First-principles data

At the HSE level, B3Se2S (C2/m, #12) shows a computed minimum direct band gap of 3.61 eV, a computed band gap with SOC of 3.40 eV, a crystallographic density D_x of 3.37 g/cc and a decomposition energy (negative if stable) of 9 meV per atom.
According to r²SCAN, Ba2Be2HfO6 (R-3m, #166) has a mean atomic volume of 13.3 Å^3/atom.
At the G₀W₀@r2SCAN, before the exciton level, Zn15Hf16RuO48 (R3, #146) shows a computed G₀W₀ quasiparticle gap (excitonic effects neglected) of 3.39 eV.
At the r2SCAN+rVV10 level, Rb2CuTaSe4 (Fddd, #70) shows a mean atomic volume of 30.2 Å^3/atom. In experiments on it, the volume is 31.01 Å³/atom (diffraction).
At the r²SCAN level, Pd7RhS8 (Pm) shows a bulk modulus B_0 of 125 GPa.
At the r²SCAN level, potassium dititanate (C2/m, #12) shows a G-modulus of 33 GPa and a Young's modulus (Y) of 86 GPa.
According to r2SCAN+rVV10, Sc32RuBi15Sb16 (Pm-3m) has a mean atomic volume of 25.7 Å^3/atom.
At the r²SCAN level, Ti2P3 (P63/mmc, #194) shows an E_form of -0.91 eV atom⁻¹.
According to r2SCAN+rVV10, Al3SbP2 (P-4m2, #115) has an E_form of -0.50 eV atom⁻¹.
At the r²SCAN level, Zr3Fe5Al (C2/m) shows a G-modulus of 79 GPa and a Young's modulus (Y) of 196 GPa.
According to r²SCAN, Mg7MnScGa8Al7O32 (P1, #1) has a G-modulus of 106 GPa and a Young's modulus (Y) of 270 GPa.
At the r²SCAN level, the (109) facet of Ni2Pd2Pt5 (I4/mmm, #139) shows a WF of 5.28 eV.
At the r²SCAN level, the (110) surface of Li2PtSn (F-43m) shows a WF of 4.00 eV.
According to r2SCAN+rVV10, Y5Zr3N8 (R-3m, #166) has a crystallographic density D_x of 6.43 g/cc, a decomposition energy (negative if stable) of 4 meV per atom, a cohesive energy of 6.93 eV atom⁻¹ and a N(E_F) of 0.21 per eV per atom.
At the r²SCAN level, Ag6Ti2SnS9 (R3) shows a magnetic moment per atom of 0.00 μB per atom.
According to r²SCAN, Na3La8CuNb4O24 (P-1, #2) has an E_form of -3.20 eV atom⁻¹.
According to HSE, CaSi(BO3)2 (R-3, #148) has a computed energy band gap of 7.86 eV.
According to r²SCAN, Co8Pt3 (C2/m) has a formation energy of the most stable exchange antisite pair of 0.17 eV.
At the r²SCAN level, the (001) facet of YHfAu5 (P4/nmm, #129) shows a surface energy γ of 1.01 J/m².
At the HSE level, β-yttrium trifluoride shows a computed minimum direct band gap of 10.26 eV.
According to r²SCAN, the (111) facet of ZrCoGa2Al3 (Cmmm, #65) (treated as non-magnetic) has a WF of 4.60 eV.
At the BEEF-vdW level, an Ag interstitial (Ag_i) in TaReO6 (P21, #4) shows a change in total magnetic moment of the cell on adding one Ag atom of 0.00 Bohr magnetons.
At the GGA-PBEsol level, the (103) facet of Ir6BeZnGa4 (P4mm, #99) shows a surface energy γ of 2.15 J/m².
At the r²SCAN level, Fe7Pd3 (P4/mmm) shows a mean atomic volume of 13.2 Å^3/atom.
At the r²SCAN level, scrutinyite (lead(IV) oxide) shows a bulk modulus B_0 of 125 GPa. In experiments on it, the bulk modulus is 141 GPa (II).
At the r2SCAN+rVV10 level, the (10-10) facet of AgSb2Se6 (P-31m, #162) (remark: perhaps lowered by a distortion) shows a surface energy γ of 0.36 J/m².
At the SCAN level, NaMoO3 (Cmcm, #63) shows a crystallographic density D_x of 4.61 g/cc and a N(E_F) of 0.16 per eV per atom.
According to r²SCAN, the (10-10) facet of wurtzite magnesium telluride (atoms: as cut) has an ionisation potential from a semi-local functional of 5.25 eV and a semilocal EA of 2.10 eV.
According to r²SCAN, Ni7Pt4Zn2In3N2 (P4/mmm, #123) has an E_form of -0.28 eV atom⁻¹.
According to r2SCAN+rVV10, PbBi30TcSe40S8 (P1, #1) has a G-modulus of 17 GPa and a Young's modulus (Y) of 42 GPa.
According to GGA-PBEsol, barium zincate (P3121, #152) has a bulk modulus B_0 of 93 GPa.
At the r²SCAN level, NaHf2RuBi2 (P4/mmm, #123) shows a computed energy band gap of 0.00 eV.